DFT results

When Li2PbSn (P4/mmm) (-1.5% uniaxial strain along [110]) is calculated with PBE, the lowest optical phonon frequency at Γ (imaginary shown as negative) is 19.50 cm^-1. We ran r2SCAN+D3(BJ) on indium arsenide (InAs) (under biaxial strain of -0.8% in the (001) plane) and found that its strain energy E$_{s}$ is 0.908 meV/atom and its mean in-plane stress (negative in compression) is -0.651 GPa. When La2Zr2O7 (Fd-3m) (-2.4% uniaxial strain along [001], other dimensions held) is calculated with LDA, the electron band mass is 0.87 m₀. We ran rev-vdW-DF2 on AlBP$_{2}$ (C2/m, monoclinic) (external pressure of 4 GPa) and found that its calculated band gap E$_{g}$ is 0.00 eV. We ran SevenNet-l3i5 (machine-learned potential) on Pt4GeSi3 (Pmn21) (+1.2% biaxial strain in the (010) plane) and found that its atomic volume is 16.0 Å³ per atom. We ran PET-OMAD-S (machine-learned potential) on HfZr3Si8 (Amm2) and found that its incompressibility is 128 GPa. When IrIn$_{6}$Ge$_{2}$O$_{8}$ (Fm$\bar{3}$m, cubic) is calculated with SevenNet-0 (machine-learned potential), the formation energy is -1.30 eV per atom. When SnSi$_{4}$Ge$_{5}$ (I$\bar{4}$, tetragonal) (-1% [001] uniaxial strain) is calculated with GLLB-SC, the calculated band gap E$_{g}$ is 0.80 eV. We ran LDA on ZnGeO$_{2}$ (P4/nmm, tetragonal) and found that its calculated band gap E$_{g}$ is 1.15 eV. We ran PBE on LiZnC12 (P6/mmm) and found that its atomic volume is 13.5 Å³ per atom. Measurements on NaWO3 (Pm-3m) find a volume of 11.41 Å³/atom (diffraction). When NaWO$_{3}$ (Pm$\bar{3}$m, cubic) is calculated with r2SCAN, the atomic volume is 11.7 Å³ per atom. We ran PBE on a sheet of BiSbSe$_{3}$ and found that its valence band maximum below the vacuum level is 5.53 eV. We ran HSE06 on SrFCl (P6$_{3}$/mmc, hexagonal) and found that its calculated minimum vertical band gap is 7.124 eV. We ran PBEsol on Ga$_{5}$P$_{2}$As$_{3}$ (Imm2, orthorhombic) and found that its atomic volume is 21.6 Å³ per atom. When Mo$_{4}$SeS$_{7}$ (Cm, monoclinic) (under biaxial strain of +0.75% in the (001) plane) is calculated with PBE+D3(BJ), the calculated band gap E$_{g}$ is 0.79 eV. When Li$_{4}$OS (P$\bar{4}$3m, cubic) is calculated with PBEsol, the ρ$_{calc}$ is 1.236 g cm⁻³, the mean distance to the closest neighbouring atom is 1.846 Å, the cell length a is 4.670 Å and the mean bond length between the Li site and its 2 nearest neighbours is 2.022 Å. When MnCoF$_{2}$Cl$_{2}$ (Cmmm, orthorhombic) is calculated with PBEsol, the largest local magnetic moment (spin contribution) is 4.296 Bohr magnetons. Experimentally, Ba2BiTaO6 (R-3) has a band gap of 3.2 eV (film, 40 nm, optical absorption). When cubic Ba$_{2}$BiTaO$_{6}$ is calculated with PBE, the calculated band gap E$_{g}$ is 2.68 eV. Experimentally, Si (Fd-3m) has a volume of 20.02 Å³/atom (298 K, diffraction). We ran r2SCAN on silicon (Si) (I4/mmm, tetragonal) (initial space group: Immm) and found that its atomic volume is 14.0 Å³ per atom. When SiGe$_{2}$N$_{4}$ (P2$_{1}$/m, monoclinic) (external pressure of 12 GPa) is calculated with PBEsol, the atomic volume is 11.1 Å³ per atom. When Ta$_{2}$Ru$_{3}$Co$_{3}$ (Pmmm, orthorhombic) is calculated with PET-OMat-S (machine-learned potential), the formation energy is -0.20 eV per atom. We ran PBE0@PBE on SrMg$_{2}$Bi$_{2}$ (P$\bar{3}$m1, trigonal) (ε = +2.4% along [11$\bar{2}$0], all other strain components zero) and found that its calculated band gap E$_{g}$ is 1.57 eV. We ran rSCAN on AgPt$_{2}$BiO$_{4}$ (I4/mmm, tetragonal) and found that its mean density of states in a window of roughly ±0.2 eV centred on E$_{F}$ is 1.004 states/eV per atom. When PbHfO3 (R3m) is calculated with PBE, the cell length a is 5.879 Å, the lattice parameter c is 7.319 Å, the ρ$_{calc}$ is 9.861 g cm⁻³, the mean distance to the closest neighbouring atom is 2.127 Å, the shortest O–X distance (X in the first shell) is 2.039 Å and the maximum first-shell bond length around oxygen is 2.161 Å. When boron thiophosphate (BPS$_{4}$) (I222, orthorhombic) (under biaxial strain of +3.6% in the (001) plane) is calculated with r2SCAN+D3(BJ) (remark: without LO-TO splitting), the ω$_{max}$(Γ) is 708 cm^-1. When YSc$_{2}$Ga$_{2}$N$_{5}$ (R$\bar{3}$m, rhombohedral) is calculated with PET-OMat-S (machine-learned potential), the elastic stiffness c44 is 63.19 GPa. We ran SevenNet-0 (machine-learned potential) on FeB-type YNi (under biaxial strain of +1.5% in the (100) plane) and found that its strain energy E$_{s}$ is 1.906 meV/atom and its mean in-plane stress (negative in compression) is 1.004 GPa. We ran HSE06@PBE on GaB$_{2}$N$_{2}$P (P3m1, trigonal) (external pressure of 4 GPa) and found that its calculated band gap E$_{g}$ is 1.54 eV. We ran RPBE on a sheet of ScSbSeTe2 (-0.5% uniaxial strain along a shortest lattice vector) and found that its calculated band gap E$_{g}$ is 0.98 eV. When MgNb2O6 (P2/c) is calculated with PBE (remark: doubtful: it includes the strain energy of another functional's geometry), the relative energy E$_{rel}$ (reference: Pbcn ordering) is 80.44 meV/atom. We ran PBEsol on Ni$_{2}$AgSn (Fm$\bar{3}$m, cubic) (under biaxial strain of +1.2% in the (110) plane) and found that its ρ$_{calc}$ is 10.00 g cm⁻³, its mean distance to the closest neighbouring atom is 2.624 Å, its shortest Ag–X distance (X in the first shell) is 2.633 Å, its maximum first-shell bond length around silver is 2.662 Å and its perpendicular strain ε$_{⊥}$ along the (110) normal is -1.118 %. When aluminum nitride (AlN) (under biaxial strain of +1.2% in the (0001) plane) is calculated with PBEsol, the perpendicular strain ε$_{⊥}$ along the (0001) normal is -0.748 %.